First-principles data

With HSE03, we obtain for a sheet of BiSbSeTe2 [P2/m] (2 layers) a calculated band gap of 0.73 eV.
With HSE06@PBE, we obtain for a (001) thin film of CaMoO$_{4}$ (about 8 Å thick, with S for the outermost O) a calculated band gap of 2.90 eV.
With GGA-PBE, we obtain for a (10-10)-oriented surface of Mg$_{2}$SnZn$_{3}$S$_{3}$Se$_{3}$ [No. 157] (6.0 Å film) a calculated band gap of 1.37 eV.
Calculations on a (110)-oriented surface of AuPdZn$_{2}$ [No. 225] (8.8 Å film) with DFT-LDA yield a calculated band gap of 0.00 eV.
With HSE06@PBE, we obtain for a (100)-oriented surface of ferroelectric orthorhombic HfO$_{2}$ (5.2 Å film) a calculated band gap of 5.94 eV. Experiment gives bulk HfO2 (monoclinic, P21/c) a band gap of 5.7 eV.
With HSEsol, we obtain for Y$_{4}$Hf$_{3}$SnO$_{14}$ [No. 166] a calculated band gap of 5.14 eV.
With HSE06@PBE, we obtain for a 2D sheet of alpha-GeSe [No. 62] (1 layer) a calculated band gap of 1.52 eV. When GeSe (Pnma) is measured, the band gap is 1.26 eV (nanostructure, 4 layers, diffuse reflectance).
With DFT-LDA, we obtain for a (001) thin film of FeCo$_{3}$ (about 8 Å thick ({111} on the underlying cubic axes)) a calculated band gap of 0.00 eV.
Calculations on a (10-10)-oriented surface of 4H-SiC (5.3 Å film, hydrogen-capped) with GGA-PBEsol yield a calculated band gap of 3.04 eV. When bulk SiC (4H, P63mc) is measured, the band gap is 3.25 eV (300 K).
With GGA-PBE, we obtain for TlBiF4 [P-421m] a calculated band gap of 3.73 eV.
With r²SCANh, we obtain for ScZrTiTaO$_{8}$ [No. 82] a calculated band gap of 4.02 eV.
Calculations on Sc$_{2}$AlN$_{3}$ [No. 139] with GGA-PBE yield a calculated band gap of 0.32 eV.